Calculated properties

Q: What does DFT (LDA) give for a (110)-oriented surface of tetragonal CuRu2Ti (P4/mmm, tetragonal) (film thickness 8.7 Å)?
A: The density of states within about 0.2 eV of the Fermi level is 1.143 states/eV per atom.

Q: What does DFT-PBE give for a (110)-oriented surface of orthorhombic Si4TiZr (F222, orthorhombic) (film thickness 4.3 Å)?
A: The density of states within about 0.2 eV of the Fermi level is 0.410 states/eV per atom.

Task: estimate the DFT-PBE result for a (110)-oriented surface of tetragonal In (I4/mmm, tetragonal) (film thickness 4.9 Å).
Answer: density of states within about 0.2 eV of the Fermi level 0.765 states/eV per atom

Task: estimate the rev-vdW-DF2 result for a (10-11)-oriented surface of rhombohedral AlCu (R-3m, rhombohedral) (film thickness 7.2 Å) (remark: doubtful).
Answer: density of states within about 0.2 eV of the Fermi level 0.345 states/eV per atom

Q: What does optB86b-vdW give for Ta2AsP (Imm2)?
A: The density of states within about 0.2 eV of the Fermi level is 0.140 states/eV per atom.

Q: What does DFT-PBEsol give for the (110) surface of rock-salt ZrN (Fm-3m) (6.4 Å film)?
A: The density of states within about 0.2 eV of the Fermi level is 0.427 states/eV per atom.

Q: What does PW91 give for the (0001) surface of Re2Cr (P-3m1) (13.1 Å film) (remark: doubtful)?
A: The density of states within about 0.2 eV of the Fermi level is 1.044 states/eV per atom.

Task: estimate the DFT-PBEsol result for C38-type AlGeMn.
Answer: density of states within about 0.2 eV of the Fermi level 0.562 states/eV per atom, spin polarisation near the Fermi level -49.78 % and largest spin moment on one atom 1.734 μB
When it is measured, the ordered moment is 1.4 μB (powder, for Mn, neutron diffraction).

Q: What does DFT-PBE give for a (10-10)-oriented surface of trigonal CrSe2Ti (P-3m1, trigonal) (film thickness 12.7 Å)?
A: The density of states within about 0.2 eV of the Fermi level is 0.499 states/eV per atom, the spin polarisation near the Fermi level is 22.94 % and the largest spin moment on one atom is 3.401 μB.

Task: estimate the DFT-PBEsol result for a (110) film of CoFe (about 12 Å thick, with Al for the outermost Fe).
Answer: density of states within about 0.2 eV of the Fermi level 0.685 states/eV per atom, spin polarisation near the Fermi level -36.46 % and largest spin moment on one atom 2.595 μB

Task: estimate the rSCAN result for a (0001)-oriented surface of hcp Co (P63/mmc, hexagonal) (film thickness 12.1 Å).
Answer: density of states within about 0.2 eV of the Fermi level 0.566 states/eV per atom, spin polarisation near the Fermi level -54.37 % and largest spin moment on one atom 1.975 μB

Q: What does DFT-PBEsol give for a (100)-oriented surface of tetragonal Pt2Si (film thickness 5.9 Å) (remark: doubtful)?
A: The density of states within about 0.2 eV of the Fermi level is 0.379 states/eV per atom.

Task: estimate the DFT-PBEsol result for orthorhombic MnP (Pnma, orthorhombic).
Answer: density of states within about 0.2 eV of the Fermi level 0.633 states/eV per atom, spin polarisation near the Fermi level -25.74 % and largest spin moment on one atom 1.314 μB
As measured, MnP (Pnma) has an ordered moment of 1.3 μB (for Mn).

Q: What does DFT-r2SCAN give for tetragonal Al2CoCu (P4/mmm, tetragonal)?
A: The density of states within about 0.2 eV of the Fermi level is 0.452 states/eV per atom and the mean Fermi velocity is 4.444 10⁵ m/s.

Task: estimate the DFT (LDA) result for the (11-20) surface of WP (P-6m2) (8.0 Å film).
Answer: density of states within about 0.2 eV of the Fermi level 0.764 states/eV per atom

Task: estimate the DFT (LDA) result for the (110) surface of TiWRu2 (P4/mmm) (6.3 Å film).
Answer: density of states within about 0.2 eV of the Fermi level 0.743 states/eV per atom